Compound, Symmetry, System, experimental value, Theory, Remark, Result
MnSi15N32, R-3, -, -, r²SCAN, the magnetic order is undecided, total magnetic moment per atom 0.06 μB/atom
Ca7Ta12SiO38, R3, -, -, r²SCAN, -, mass density 6.39 g/cm3; decomposition energy ΔEd (compound minus competing phases) 180 meV per atom; cohesive energy (E_coh) 6.93 eV atom⁻¹
Cd2Sn3O8, C2/m, -, -, evGW0 from r2SCAN, -, smallest direct gap from eigenvalue self-consistent GW0 3.48 eV
TlCrF4, C2/c, "ion: F, by: vacancy, directions: 1", -, a learned potential (on structures that it relaxed and DFT didn't), -, MLIP migration energy for vacancy-mediated F diffusion along the most favorable pathway 0.327 eV
ThTe2Br2, C2/m, -, -, r2SCAN+rVV10, -, bulk modulus B0 20 GPa
InGaN2, Pmc2_1, -, -, the RPA on formation and cohesion (on r2SCAN's orbitals), from fcc In, formation energy in the random phase approximation -0.30 eV atom⁻¹
AgZn2Al, R-3m, -, -, r2SCAN+rVV10, -, elongation ratio of the Wulff shape 1.15; ECS flatness 1; Wulff area ratio A_{hkl}/A_total for the dominant form 37 %; ⟨γ⟩_Wulff 1.077 J m⁻²; formation energy ΔEf for a 5 nm crystallite 0.137 eV atom⁻¹; particle sphericity from the Wulff construction 0.92
Zn4Ta2O9, P-3c1, In dopant on a Zn site, -, "the study of a defect (r2SCAN, against HSE06's band edges, with one trapped carrier's self-interaction removed)", -, mid-gap defect formation energy in the most favourable chemical-potential limit -0.45 eV
GdIn, P4/mmm, -, -, r²SCAN, -, bulk modulus B0 58 GPa
Ag3In3Al, R-3, -, -, r²SCAN, -, total magnetic moment per atom 0.00 μB/atom
Mg3TeSe2, Cc, -, -, r2SCAN+rVV10, -, Wulff area ratio A_{hkl}/A_total for the dominant form 32 %; particle sphericity from the Wulff construction 0.904
Fe5Ni3, P4/mmm, (100) surface, -, r²SCAN, -, γ_surf 2.53 J m⁻²
Ba2Pb(AsO4)2, R-3m, -, -, r²SCAN, -, ΔHf -2.16 eV atom⁻¹
InGa2AlO6, P-1, -, -, HSE, -, calculated bandgap energy 4.17 eV
Bi3Se4, R-3m, -, -, rev-vdW-DF2, -, mass density 7.68 g/cm3; decomposition energy ΔEd (compound minus competing phases) 52 meV per atom; density of states at the Fermi level 0.37 per eV per atom
UCoSn, P-62m, -, saturation moment per atom = 0.4033 μB, r²SCAN, -, total magnetic moment per atom 0.71 μB/atom
Ba2HfO4, I4/mmm, -, -, "a calculation of effective masses (r2SCAN on HSE06's structure, without spin-orbit coupling)", -, energy of the lowest opposite-spin conduction state above the conduction band minimum 0.00 eV; energy separation to the next conduction band at the CBM 0.24 eV; smallest energy separation to the next band among states near the valence band maximum 0.24 eV; mh* along the lightest direction 0.93 m₀; largest principal effective mass of holes 3.39 m₀; abs(Ev↑ − Ev↓) 0.00 eV
PbZr2O2(102), I4/mmm, -, -, r²SCAN, -, γ_surf 1.02 J m⁻²
CaAu3Sn2(210), Pnma, -, -, r²SCAN, -, vacuum work function 3.55 eV
Ag16ScB15Se32, I-4, -, -, r2SCANh, -, ΔHf -0.21 eV atom⁻¹
LiMg6ScO8, Fm-3m, -, -, r²SCAN, -, mean atomic volume 9.5 Å^3/atom
Ti6C3O2, C2/m, -, -, r²SCAN, -, bulk modulus B0 213 GPa
Zr2Be2Pb, Cmmm, -, -, r²SCAN, -, bulk modulus B0 106 GPa
Mo2Co(211), I4/mcm, -, -, r²SCAN, -, O adsorption energy (r2SCAN) -2.17 eV; C adsorption energy (r2SCAN) 0.45 eV; E_ads(C) − E_ads(O) (r2SCAN) 2.62 eV